## cubic Ag3AsSe4 (space group P-43m)
r²SCAN+SOC results
density of states within about 0.4 eV of the Fermi level: 0.381 states/eV per atom

## hexagonal V2RhC (space group P6_3/mmc), neutral vacant Rh site (Va(Rh)), supercell of 32 atoms
LDA results
density of states within about 0.4 eV of the Fermi level: 0.812 states/eV per atom

## Ti3Al7 (space group C2/m), (110) surface, 11.2 Å film
MACE-MPA-0 (machine-learned potential) results
surface energy: 1.69 J/m²

## Ge2PtSe2Te2, Ge-site Ga (GaGe) in a sheet, 1 out of 10
HSE06 results
remark: doubtful
ionization potential: 5.93 eV

## MnRh5Cu2 (space group I4/mmm), neutral Rh-on-Mn antisite, 32-atom cell
r2SCAN results
density of states within about 0.4 eV of the Fermi level: 1.078 states/eV per atom
spin polarisation near the Fermi level: 21.44 %
net spin moment of the cell: 7.566 μB
largest spin moment on one atom: 3.704 μB

## SmCo2Si2 (space group I4/mmm), (101) surface, 3.6 Å film
MACE-MPA-0 (machine-learned potential) results
surface energy: 1.90 J/m²

## hexagonal La2CrAl3 (space group P6_3/mmc), (10-10)-oriented surface, 4.9 Å thick film
PBEsol results
net moment: 0.45 μB per atom

## SrNiO3 (space group P63mc), (10-10) surface, 9.3 Å film
HSE06 results
electron affinity: 2.25 eV

## monoclinic Ca5Pt2 (space group C2/c)
r2SCAN results
lattice constant a: 16.12 Å
lattice constant b: 6.670 Å
lattice constant c: 7.623 Å
density: 4.828 g/cm³
mean distance to the nearest neighbour: 2.907 Å
β of the conventional cell: 97.47 °

## cubic In2Ge2O7, In-site Ni (NiIn), 1 out of 8
HSE06 results
lattice constant a: 9.681 Å
mean distance from the doped site to its 2 nearest neighbours: 1.990 Å
change in volume per atom: -1.142 %

## KLaFe2O6 (space group P4/mmm), neutral La-on-K antisite, 40-atom cell
WC results
density of states within about 0.4 eV of the Fermi level: 0.316 states/eV per atom
spin polarisation near the Fermi level: -41.39 %
largest spin moment on one atom: 2.842 μB

## tetragonal Mo4Cr5 (space group I4/mmm), (1 1 0)-oriented surface, 18.9 Å thick film
PBEsol results
work function: 4.73 eV

## monoclinic Y2SnTe4 (space group C2/m), (0 0 1)-oriented surface, 13.5 Å thick film
r2SCAN results
ionization potential: 5.16 eV

## SrAg6Zn6 (space group C2/m), neutral Zn-on-Ag antisite (site 2 of 3), 26-atom cell, from the pure elements
AM05 results
remark: doubtful: it includes the strain energy of another functional's geometry
defect formation energy: 0.14 eV

## tetragonal NbPd7 (space group I4/mmm), (1 0 0)-oriented surface, 7.8 Å thick film
vdW-DF3-opt1 results
density of states within about 0.2 eV of the Fermi level: 0.655 states/eV per atom

## cubic LiO2 (space group Pa-3), (0 0 1)-oriented surface, 4.8 Å thick film
r²SCAN+D4 results
density of states within about 0.2 eV of the Fermi level: 0.869 states/eV per atom

## hexagonal Ti2FeAl3 (space group P6_3/mmc), Fe-site Mn (MnFe), x_Mn = 25%
PBEsol results
remark: doubtful: the cells may be in different spin or electronic states, so their differences needn't come from the stated change
spin polarisation near the Fermi level: 1.41 %
net spin moment of the cell: 0.948 μB
largest spin moment on one atom: 1.325 μB

## monoclinic Li3TaO4 (space group C2/m), neutral vacant O site (VO) (next to 5 Li and 1 Ta), supercell of 48 atoms
revPBE0 results
remark: doubtful: the moment doesn't fit the electron count, so bands are partly filled on this k-mesh
computed widest gap near the Fermi level: 3.234 eV
computed gap between filled and empty levels: 0.000 eV
net spin moment of the cell: 1 μB
largest spin moment on one atom: 0.206 μB
lab value: undoped Li3TaO4 (alloy, Fm-3m): band gap = 4.65 eV

## rutile TiO2 (space group P4_2/mnm), (0 0 1)-oriented surface, 4.4 Å thick film
r2SCAN results
computed band gap: 1.74 eV
lab value: bulk TiO2 (rutile, P42/mnm): band gap = 3.05 eV (298 K)

## cubic Cs3CoH6 (space group Fm-3m), (1 1 0)-oriented surface, 12.4 Å thick film
HSE06 results
surface energy: 0.28 J/m²

## CsCl-type YAl, (1 1 0)-oriented surface, 5.0 Å thick film
vdW-DF3-opt1 results
work function: 3.36 eV

## ZrPdIn2 (space group P4/mmm), (110) surface, 9.1 Å film
rev-vdW-DF2 results
density of states within about 0.2 eV of the Fermi level: 0.640 states/eV per atom

## hexagonal Nb2CuZn3 (space group P6_3/mmc), Zn-site Li (LiZn), 1 out of 18
PBEsol results
substitution energy: 0.97 eV

## orthorhombic WRh2 (space group Pnma), (0 1 0)-oriented surface, 4.3 Å thick film
PBEsol results
surface energy: 2.82 J/m²